Calculated properties

compound & symmetry & method & calculated energy gap [eV] & observed \\
\hline
strontium metatantalate & P$\bar{3}$1m & HSEsol+SOC & 5.99 & SrTa2O6 (Pnma): band gap 4.4 eV (powder, diffuse-reflection absorption spectroscopy) \\